DFT results

We ran DFT-r2SCAN on LaAcCoAlO6 [P42/mmc] and found that its calculated bandgap energy is 1.62 eV. We ran DFT-r2SCAN on Te2O5 [P2_1, monoclinic] and found that its volume is 14.2 A^3/atom. When it is measured, the volume is 13.85 Å³/atom (diffraction). When Sr3Ru8Sb8 [P4/mmm, tetragonal] is calculated with DFT-r2SCAN, the volume is 23.7 A^3/atom. When SeS [R-3, rhombohedral] is calculated with DFT-r2SCAN, the heat of formation is 0.04 eV per atom. When MgBe2Se3 [Imm2, orthorhombic] is calculated with r2SCAN+rVV10, the heat of formation is -1.06 eV per atom. We ran DFT-r2SCAN on ordered Sn0.25Ge0.75O2 [Immm, orthorhombic] and found that its shear elastic modulus is 125 GPa and its modulus of elasticity in tension is 319 GPa. When TaPt5Al [P4/mmm, tetragonal] is calculated with DFT-r2SCAN, the heat of formation is -0.82 eV per atom. When LiZrTaNbC2S2 [P6_3mc, hexagonal] is calculated with DFT-r2SCAN, the net magnetization is 0.00 μB per atom. We ran DFT-HSE06 on SrHgCd2GeS6 [Cc, monoclinic] and found that its calculated bandgap energy is 2.83 eV. When Ti2Co2GeTe(102) surface [I-42d, tetragonal] (spin-restricted) is calculated with DFT-r2SCAN, the surface formation energy is 1.97 J/m2. When ordered WTe1.75Se0.25 [P6_3mc, hexagonal] is calculated with DFT-HSE06, the calculated bandgap energy is 1.25 eV. We ran DFT-r2SCAN on HfZnSi(013) surface [Pnma, orthorhombic] and found that its vacuum work function is 4.20 eV. We ran PBEsol, at the ground state's structure on Rb2GdScO4 [P2/c, monoclinic] and found that its Ce(III) 5d level depth below E_C (est.) is 0.22 eV. We ran DFT-r2SCAN on Lu4Mn4B13C3 [Pm] and found that its bulk modulus B_0 is 211 GPa. We ran DFT-r2SCAN on La2O2Te(001) surface [I4/mmm, tetragonal] and found that its surface formation energy is 0.70 J/m2. We ran DFT-r2SCAN on Mn7Si12 [I4_122, tetragonal] (remark: the magnetic order is undecided) and found that its maximum local magnetic moment is 1.45 μB, its magnetization is 0.00 T and its magnetic energy difference ΔE = E_other − E_FM (lowest-energy other order) is -1 meV per magnetic atom. We ran DFT-r2SCAN on Hf3Ru2Ga2 [I4/mmm, tetragonal] and found that its density ρ is 12.01 g/cm^3, its cohesive energy E_c is 5.86 eV per atom and its density of states at the Fermi level is 0.534 per eV per atom. When V2Mo2O11 [C2/m] is calculated with r2SCAN+rVV10, the calculated bandgap energy is 0.95 eV. When Ba3GaN3 [Cmcm, orthorhombic] is calculated with DFT-r2SCAN, the bulk modulus B_0 is 57 GPa. When La47Ni15ZnC [Cm, monoclinic] is calculated with DFT-r2SCAN, the heat of formation is -0.15 eV per atom. We ran DFT-PBEsol on Ca12Si3O16(OH)4 [P4_2/n, tetragonal] and found that its net magnetization is 0.00 μB per atom. When Sr6Sn2O [P2_1/c, monoclinic] is calculated with DFT-r2SCAN, the volume is 32.8 A^3/atom. When La2Tm3Ru2 [C2/c, monoclinic] is calculated with DFT-PBEsol (remark: 4f moments left out), the net magnetization is 0.00 μB per atom. We ran DFT-r2SCAN on CaInN [P6_3mc, hexagonal] and found that its calculated direct band gap is 1.90 eV. When InPS4 [I-4, tetragonal] is calculated with DFT-HSE06, the calculated bandgap energy is 3.58 eV. In experiments on InPS4 (I-4), the band gap is 3.44 eV. When BaZn3(NH2)3ClF4 [P1] is calculated with DFT-r2SCAN, the volume is 13.2 A^3/atom. When ErOF [R-3m] is calculated with DFT-r2SCAN, the bulk modulus B_0 is 160 GPa. When TlGa25SbAs25 [R3, rhombohedral] is calculated with r2SCANh, the volume is 23.0 A^3/atom. We ran RPBE on Ni3P2(001) surface [I4/mmm, tetragonal] (slab: large) and found that its energy of adsorption of COOH (GGA-RPBE) is -0.43 eV, its energy of adsorption of HCOO (GGA-RPBE) is -0.52 eV and its difference in adsorption energies ΔΔE_ads(COOH − HCOO) at the RPBE level is 0.09 eV. When Hf2Zr2Hg2C3 [P-3m1] is calculated with DFT-r2SCAN, the heat of formation is -0.81 eV per atom. We ran r2SCAN+rVV10 on Ge2MoO6(010) surface [C2/m, monoclinic] and found that its VBM depth below vacuum is 6.07 eV. When Ca3Be4P4F2 [I4/mmm] is calculated with DFT-r2SCAN, the heat of formation is -1.61 eV per atom.